First-principles data

[DFT (PBE)] CaF2 (Fm-3m), +1% biaxial strain in the (001) plane: theoretical density = 3.047 g/cm³, mean NN distance = 2.400 angstrom, smallest first-neighbour distance of calcium = 2.400 angstrom, maximum first-shell Ca–neighbour separation r_max = 2.400 angstrom, strain along the (001) plane normal = -0.507 % [measured: unstrained CaF2 (cubic, Fm-3m): density 3.18 g/cm³ (293 K)]
[r2SCAN meta-GGA] TaNb2W3 (C2/m): theoretical density = 15.09 g/cm³, mean NN distance = 2.752 angstrom, lattice parameter a = 6.448 angstrom, length of lattice vector b = 9.140 angstrom, c = 7.047 angstrom, conventional-cell β = 103.3 deg
[DFT (PBE)] Sr2HfZrO6 (I4/m), -0.5% biaxial strain in the (001) plane: lattice parameter a = 5.768 angstrom, c = 8.386 angstrom, theoretical density = 6.439 g/cm³, mean NN distance = 2.193 angstrom, smallest first-neighbour distance of oxygen = 2.081 angstrom, maximum first-shell O–neighbour separation r_max = 2.107 angstrom
[DFT (PBE)] Li3V2SbO6 (C2/m): largest atomic spin magnetic moment = 1.599 Bohr magnetons
[WC] WTe2, 2D sheet, in-plane uniaxial ε = +4%, ⊥ shortest lattice translation, other dimensions kept constant: D(E) averaged from about 0.2 eV below to about 0.2 eV above E_F = 0.196 states/eV per atom, E(ε) − E(0) = 21.21 meV per atom, σ_2D (uniaxial, tensile positive) = 4.396 N/m
[r2SCAN meta-GGA] Hg2Cd2S3Se (P3m1, trigonal), (11-20)-plane biaxial strain: -0.5%: strain along the (11-20) plane normal = 0.585 %
[DFT-LDA] CSi3 (P-4m2, tetragonal): volume = 14 Å3/atom
[DFT (PBEsol)] SiHfCN (P4/mmm): D(E) averaged from about 0.2 eV below to about 0.2 eV above E_F = 0.269 states/eV per atom, average electron speed at the Fermi level = 8.549 10⁵ m/s
[PBE0@PBE] Ge2COS (Cc, monoclinic), (001)-plane biaxial strain: -0.75%: calculated bandgap = 3.3 eV
[r²SCAN+rVV10] CoNiGeSi (P21), -1.5% biaxial strain in the (010) plane: D(E) averaged from about 0.2 eV below to about 0.2 eV above E_F = 0.447 states/eV per atom
[DFT (PBE)] AlIn4GaTe3Se3, sheet, -1.5% biaxial strain in its plane: calculated bandgap = 1.8 eV
[r2SCAN meta-GGA] NbSe2, 2D sheet, +0.75% equibiaxial in-plane strain: softest optical mode frequency at q = 0 (negative if unstable) = 127.4 1/cm
[PET-MAD-S 1.6 (machine-learned potential)] AlBNP (P3m1) (remark: doubtful: it includes the strain energy of another functional's geometry): ΔH_f = -0.4 eV/atom
[DFT (PBEsol)] Ca2TiSnO6 (I4/m, tetragonal): m_e* = 0.75 m_0
[DFT (PBEsol)] ZrTiO4 (P-4m2, tetragonal), at 2 gigapascals: ΔV/V = -1.105 %
[PET-OMat-S+D3(BJ) (machine-learned potential)] chalcopyrite CuInSe2 (I-42d, tetragonal): volume = 24 Å3/atom [measured: volume 24.26 Å³/atom (diffraction)]